First-principles data

Co2 Zr1 (Fd-3m) by WC → mean atomic volume 13 A^3/atom; vs experimental value: volume 13.89 Å³/atom (diffraction)
D019 V3Sn, under 8 GPa by PET-OMat-S (machine-learned potential) → mean atomic volume 15 A^3/atom; vs experimental value: V3Sn (P63/mmc) at ambient pressure: volume 15.99 Å³/atom (diffraction)
O3 Ti1 Zn1 (Pna21), biaxial ε∥ = +3%, (001) plane by GGA-PBE → mean atomic volume 11 A^3/atom
N4 O1 S1 Si2 Ti2 (Cm), biaxial ε∥ = -0.5%, (001) plane by GGA-PBE → mean atomic volume 13 A^3/atom
BaPbRu2O6 (I-42m) by GGA-PBE → mean atomic volume 13 A^3/atom
In4GaAs2Sb3 (R3m) by GGA-PBE → mean atomic volume 33 A^3/atom
Ag2 Co1 Cu1 (P2/m), biaxial ε∥ = +0.8%, (010) plane by EAM (force field) → mean atomic volume 15 A^3/atom
Al1 N2 Nb1 (P-3m1), biaxial ε∥ = -1.2%, (0001) plane by GGA-PBE → mean atomic volume 10 A^3/atom
CaPbPt6O8 (Pm-3) by GGA-PBEsol → mean atomic volume 12 A^3/atom
Al1 Ga1 In2 N4 (P3m1), uniaxial [11-20] strain of +0.8% by SevenNet-l3i5 (machine-learned potential) → mean atomic volume 14 A^3/atom
C1 Si1 Ta1 V1 (R3m) by PET-OMat-S (machine-learned potential) → mean atomic volume 13 A^3/atom
MgS (P63mc), at 1.5 GPa by GGA-PBE → mean atomic volume 23 A^3/atom; vs experimental value: MgS (Fm-3m) at ambient pressure: volume 17.61 Å³/atom (diffraction)
Ba1 Ca1 O6 Zr2 (Imm2) by GGA-PBEsol → mean atomic volume 14 A^3/atom
Hf1 Nb2 O10 Zr2 (R-3m) by SevenNet-0 (machine-learned potential) → mean atomic volume 11 A^3/atom
Ge3 S2 Se1 (P-3m1) by PET-MAD-S 1.6 (machine-learned potential) → mean atomic volume 21 A^3/atom
Ca1 Hf1 Ni4 Si4 (C2/m) by PET-OMat-S (machine-learned potential) → mean atomic volume 14 A^3/atom
Ca2 S3 Se1 Zn2 (P3m1) by GGA-PBE → mean atomic volume 26 A^3/atom
Ba1 Hf2 O6 Sn1 (Pmm2) by r²SCAN → mean atomic volume 14 A^3/atom
As1 Ni2 P1 (C2/m), under 8 GPa by GGA-PBEsol → mean atomic volume 12 A^3/atom
Ge1 Hf1 N8 Si4 (I-4) by PET-MAD-S 1.6 (machine-learned potential) → mean atomic volume 11 A^3/atom
Bi1 Cs1 O2 (P4mm) by GGA-PBE → mean atomic volume 26 A^3/atom
Cd1 Sb2 Sn1 (P3m1) by GGA-PBEsol → mean atomic volume 34 A^3/atom
Fe1 Ni6 Pt1 (P4/mmm), uniaxial [100] strain of +3% by EAM (force field) → mean atomic volume 11 A^3/atom
Hf3 Nb1 S8 (P2/m), uniaxial [010] strain of -1.5% by PBE+D3(BJ) → mean atomic volume 20 A^3/atom
O4 Ta1 Tl1 (Cmc21), biaxial ε∥ = -0.8%, (001) plane by GGA-PBE → mean atomic volume 14 A^3/atom
chalcopyrite AgInSe2 (I-42d), +2% biaxial strain in the (001) plane by r²SCAN → mean atomic volume 28 A^3/atom; vs experimental value: unstrained AgInSe2 (I-42d): volume 27.00 Å³/atom (diffraction)
Al1 B3 N3 P1 (Pmm2) by PET-OMat-S+D3(BJ) (machine-learned potential) → mean atomic volume 12 A^3/atom
Si5 W1 Zr4 (R-3m) by PET-MAD-S 1.6 (machine-learned potential) → mean atomic volume 19 A^3/atom
HfTi7Si8 (Pm) by GGA-PBEsol → mean atomic volume 15 A^3/atom
La2Pd2Pb (P4/mbm) by GGA-PBE → mean atomic volume 26 A^3/atom; vs experimental value: volume 24.87 Å³/atom (diffraction)
GeSi3O8 (C2), at 16 GPa by GGA-PBEsol → mean atomic volume 10 A^3/atom
MnSe (Pmc21), -1% uniaxial strain along [100] by PET-OMat-S+D3(BJ) (machine-learned potential) → mean atomic volume 25 A^3/atom; vs experimental value: unstrained MnSe (P63mc): volume 24.70 Å³/atom (diffraction)